Computed values

Q: What does r2SCAN give for ordered AgCd0.5Zn0.5F4 (#2)?
A: The electron mass (at 23° from the normal to the ac plane) is 3.0 m_e, the electron mass (at 11° from [10−1]) is 6.1 m_e and the electron mass (at 21° from [111]) is 16 m_e.

Task: estimate the r2SCAN result for Sc(SO4)(OH) (C2/c).
Answer: electron mass (along b) 1.9 m_e, electron mass (at 11° from the normal to the bc plane) 2.3 m_e and electron mass (at 11° from c) 4.6 m_e

Task: estimate the r2SCAN+rVV10 result for Br6HgThTl2 (#146).
Answer: electron mass (in the ab plane) 6.3 m_e and electron mass (along c) 11 m_e

Task: estimate the r2SCAN result for HfLa2N2S2 (#139).
Answer: electron mass (in the ab plane) 0.39 m_e and electron mass (along c) 0.83 m_e

Task: estimate the r2SCAN+rVV10 result for Br3FPdRb2 (#38).
Answer: electron mass (along b) 0.42 m_e, electron mass (along c) 0.84 m_e and electron mass (along a) 8.2 m_e

Q: What does r2SCAN give for B9Ba3O18Y (#176)?
A: The electron mass (in the ab plane) is 0.68 m_e and the electron mass (along c) is 0.40 m_e.

Task: estimate the r2SCAN+rVV10 result for CsAuSiSe3 (C2/m).
Answer: electron mass (along b) 0.25 m_e, electron mass (at 3° from c) 0.58 m_e and electron mass (at 3° from the normal to the bc plane) 3.0 m_e

Q: What does r2SCAN+rVV10 give for Ba2DyS5Tl (#36)?
A: The electron mass (along a) is 0.19 m_e, the electron mass (along c) is 0.27 m_e and the electron mass (along b) is 0.48 m_e.

Task: estimate the r2SCAN result for Ag2Cl2F2Pd (#64).
Answer: electron mass (along a) 0.91 m_e, electron mass (along c) 3.8 m_e and electron mass (along b) 10 m_e

Task: estimate the r2SCAN result for hexagonal O3Y2 (#164).
Answer: electron mass (in the ab plane) 0.77 m_e and electron mass (along c) 1.1 m_e

Task: estimate the r2SCAN+rVV10 result for Br3LiMg (#12).
Answer: electron mass (along [101]) 0.31 m_e, electron mass (along b) 0.36 m_e and electron mass (along [10−1]) 0.36 m_e

Q: What does r2SCAN give for In2S4Zn (#121)?
A: The electron mass (in the ab plane) is 0.21 m_e and the electron mass (along c) is 0.24 m_e.

Task: estimate the r2SCAN+rVV10 result for C38H34Br2P2Pd (#2).
Answer: electron mass (at 10° from [10−1]) 7.0 m_e and electron mass (at 8° from [101]) 22 m_e

Q: What does r2SCAN give for CuLaSSe2Sn (#63)?
A: The electron mass (along a) is 0.39 m_e, the electron mass (along c) is 2.7 m_e and the electron mass (along b) is 2.8 m_e.

Task: estimate the r2SCAN+rVV10 result for Cl5Cs3I2Sr2 (#139).
Answer: electron mass (in the ab plane) 0.38 m_e and electron mass (along c) 0.39 m_e

Task: estimate the r2SCAN+rVV10 result for C6H3OP (Pnma).
Answer: electron mass (along a) 1.0 m_e, electron mass (along c) 1.0 m_e and electron mass (along b) 1.2 m_e

Q: What does r2SCAN+U give for O6TaTiV2 (#1)?
A: The electron mass (at 11° from [10−1]) is 2.2 m_e, the electron mass (at 10° from [1−10]) is 4.6 m_e and the electron mass (at 3° from [011]) is 10 m_e.

Task: estimate the r2SCAN+U+rVV10 result for CrF3H3N (#39).
Answer: electron mass (along a) 0.85 m_e and electron mass (along b) 0.87 m_e

Q: What does r2SCAN give for Ga3Li3O8Pd (#166)?
A: The electron mass (in the ab plane) is 0.79 m_e and the electron mass (along c) is 1.4 m_e.

Task: estimate the r2SCAN+rVV10 result for PoRb2Se2V (#12).
Answer: electron mass (at 15° from the normal to the ab plane) 1.4 m_e, electron mass (at 15° from a) 2.7 m_e and electron mass (along b) 4.5 m_e

Q: What does r2SCAN+rVV10 give for KSeTbTe (#160)?
A: The electron mass (in the ab plane) is 0.43 m_e and the electron mass (along c) is 0.74 m_e.

Task: estimate the r2SCAN+rVV10 result for C12H8Cl2N2 (P21/c).
Answer: electron mass (along b) 3.5 m_e and electron mass (at 8° from a) 5.5 m_e

Q: What does r2SCAN+rVV10 give for C2H2AgClN2S2 (P212121)?
A: The electron mass (along b) is 1.5 m_e and the electron mass (along a) is 5.0 m_e.

Task: estimate the r2SCAN result for roquesite (CuInS2).
Answer: electron mass (in the ab plane) 0.097 m_e and electron mass (along c) 0.10 m_e
As measured, it has an electron mass of 0.16 m_e.

Task: estimate the r2SCAN+U result for NiAsO4 (I41md).
Answer: electron mass (in the ab plane) 3.2 m_e and electron mass (along c) 1.9 m_e

Q: What does r2SCAN+rVV10 give for K4TlLa3S8 (R-3m)?
A: The electron mass (in the ab plane) is 0.23 m_e and the electron mass (along c) is 0.67 m_e.

Task: estimate the r2SCAN result for α-P2Zn.
Answer: electron mass (in the ab plane) 0.98 m_e and electron mass (along c) 0.90 m_e

Q: What does r2SCAN+U give for F6Mn2V (#136)?
A: The electron mass (in the ab plane) is 0.57 m_e and the electron mass (along c) is 0.54 m_e.

Task: estimate the r2SCAN+U result for Ag4Mn3O8 (R32).
Answer: electron mass (in the ab plane) 1.1 m_e and electron mass (along c) 0.99 m_e

Task: estimate the r2SCAN+rVV10 result for ZnN4H8Cl2 (C2/m).
Answer: electron mass (at 19° from [101]) 0.52 m_e, electron mass (along b) 0.55 m_e and electron mass (at 23° from [10−1]) 1.4 m_e

Q: What does r2SCAN give for K2MgBeAs2 (Ibam)?
A: The electron mass (along a) is 0.20 m_e, the electron mass (along c) is 0.21 m_e and the electron mass (along b) is 0.24 m_e.

Q: What does r2SCAN+rVV10 give for ordered Rb0.5Na0.5NH2 (#62)?
A: The electron mass (along c) is 0.43 m_e, the electron mass (along b) is 0.43 m_e and the electron mass (along a) is 0.50 m_e.